## ZnAl2Se4 in I-4, -3% uniaxial strain along [001]
PET-OMat-S (machine-learned potential) results
V/N: 24.7 Å³/atom
observed: unstrained ZnAl2Se4 (I-4): volume 23.58 Å³/atom (diffraction)

## CuAg7O4 in R-3m
DFT (PBEsol) results
remark: doubtful: the gap is so narrow that the bands may be crossed or inverted
theoretical band-gap energy: 0.04 eV

## corundum-type In2O3 in R-3c, (0001) biaxial strain, ε = -2.4%
PET-MAD-S 1.6 (machine-learned potential) results
strain energy: 15.81 meV atom⁻¹
average in-plane stress (σxx + σyy)/2 (tensile > 0): -8.364 GPa

## Pb2SiSe4 in P21/c
DFT (r2SCAN) results
theoretical min. direct gap: 2.139 eV

## ZnTiIr2 in Fm-3m, (111) biaxial strain, ε = -0.8%
PET-OMAD-S (machine-learned potential) results
strain energy: 2.658 meV atom⁻¹
average in-plane stress (σxx + σyy)/2 (tensile > 0): -3.902 GPa

## ScTe in P63/mmc, uniaxial strain ε = +3% along [0001]
DFT (r2SCAN) results
avg. transverse strain εT: -1.153 %

## Ta2SiGe in Immm
vdW-DF-cx results
N(E) within ~0.2 eV of EF: 0.467 states/eV per atom
average Fermi velocity: 6.810 10⁵ m/s

## MnCl2 in C2/m
rVV10 results
Voigt–Reuss–Hill shear modulus: 11.56 GPa
Hill-averaged Young's modulus: 30.15 GPa
highest spin moment of any atom: 4.340 Bohr magnetons
Poisson's ratio (Hill): 0.304

## TaOSe in Cmmm
MACE-MPA-0 (machine-learned potential) results
V/N: 16.8 Å³/atom

## Si-XII
RPBE results
lowest optical-branch frequency at the BZ center (negative for an imaginary mode): 134.3 1/cm

## Ti2AgAl5 in P2
DFT (PBE) results
theoretical band-gap energy: 0.00 eV

## GeSi3O8 in C2/m, +0.5% biaxial strain in the (100) plane
DFT (PBEsol) results
a: 8.447 Å
cell length b: 5.501 Å
length of lattice vector c: 4.277 Å
volumetric mass density: 4.761 g/cm3
⟨dNN⟩: 1.785 Å
shortest Ge nearest-neighbour distance: 1.866 Å

## wurtzite ZnSe
DFT (r2SCAN) results
V/N: 22.7 Å³/atom
observed: volume 22.39 Å³/atom (diffraction)

## Hf3ZrSe8, sheet, uniaxial strain εxx = +6%, x ∥ shortest lattice vector
DFT (PBEsol) results
conduction band minimum below the vacuum level: 5.05 eV

## GaSe, sheet, uniaxial strain εxx = -0.5%, x ∥ shortest lattice vector
PW91 results
strain energy: 0.222 meV atom⁻¹
in-plane uniaxial stress (+ tensile, − compressive): -0.338 N/m

## Sr2RuFeO6 in Fm-3m
DFT (PBEsol) results
remark: doubtful
longitudinal wave speed cL in a polycrystal: 6.117 km s⁻¹
transverse elastic wave velocity in the polycrystal: 3.580 km s⁻¹
elastic Debye temperature θD: 522.4 K

## Re2Se3Te in P3m1
PW91 results
magnetization M: 0.00 μ_B/atom

## rutile GeO2 in P42/mnm
DFT (r2SCAN) results
theoretical min. direct gap: 2.271 eV
observed: band gap 4.68 eV (rutile, 10 K, optical absorption)

## HfSnO4 in P4/mmm, pressure: 12 GPa
GW (G0W0 from LDA) results
theoretical band-gap energy: 2.47 eV

## In3Ga2P3As2 in Imm2, (010) biaxial strain, ε = +1.5%
DFT (r2SCAN) results
theoretical min. direct gap: 0.543 eV

## AlB2-type YB2, uniaxial strain ε = -3% along [11-20]
DFT (LDA) results
theoretical band-gap energy: 0.00 eV
observed: unstrained YB2 (P6/mmm): band gap 0 eV (metallic, no gap)

## In3Ga2AlN6 in P3m1
DFT (PBE) results
remark: doubtful: the gap is so narrow that the bands may be inverted
electron band mass: 0.08 m_e

## TaNbMo2As4 in Pm, (001) biaxial strain, ε = -2.4%
DFT (PBEsol) results
N(E) within ~0.2 eV of EF: 0.567 states/eV per atom

## OsSe2 in Pnnm
DFT (r2SCAN) results
Voigt–Reuss–Hill shear modulus: 101.9 GPa
Hill-averaged Young's modulus: 251.3 GPa
Poisson's ratio (Hill): 0.232
longitudinal wave speed cL in a polycrystal: 5.311 km s⁻¹
transverse elastic wave velocity in the polycrystal: 3.136 km s⁻¹

## CuPt-ordered In2AsSb, (10-10) biaxial strain, ε = -0.75%
DFT (PBEsol) results
perpendicular strain ε⊥ along the (10-10) normal: 0.615 %

## WMoS2Te2 in Cm, (100) biaxial strain, ε = -0.75%
r²SCAN+D3(BJ) results
theoretical band-gap energy: 1.10 eV

## TiAl2 in Cmmm, +0.75% biaxial strain in the (001) plane
DFT (PBE) results
N(E) within ~0.2 eV of EF: 0.445 states/eV per atom
strain energy: 1.248 meV atom⁻¹
average in-plane stress (σxx + σyy)/2 (tensile > 0): 1.579 GPa

## AgCrS2 in R3m, AFM stacking of FM (10-11) layers
DFT (PBE) results
remark: doubtful: it includes the strain energy of another functional's geometry
energy relative to the FM-initialized state: 23.42 meV per Cr atom

## La2O3 in P6/mmm, (0001) biaxial strain, ε = +2%
DFT (PBEsol) results
remark: without LO-TO splitting
maximum zone-center phonon frequency (no LO-TO splitting): 553 1/cm
observed: unstrained La2O3 (P-3m1): highest zone-centre phonon 408 cm⁻¹ (single crystal, Raman spectroscopy)

## Sn2Ge7Pb3 in P3m1
DFT (PBE) results
V/N: 30.5 Å³/atom

## InP in P63mc, constrained to the InAs lattice
WC results
remark: doubtful
stiffness matrix element C44: 22.47 GPa
Poisson's ratio (Hill): 0.190
longitudinal wave speed cL in a polycrystal: 4.108 km s⁻¹
transverse elastic wave velocity in the polycrystal: 2.540 km s⁻¹
elastic Debye temperature θD: 272.1 K
observed: unstrained InP (F-43m): Poisson's ratio 0.292 (isotropic average of measured elastic constants), longitudinal speed of sound 5.13 km/s, transverse speed of sound 3.1 km/s, Debye temperature 425 K

## NaTiNCl in R3m
PET-OMat-S (machine-learned potential) results
remark: without LO-TO splitting
maximum zone-center phonon frequency (no LO-TO splitting): 430 1/cm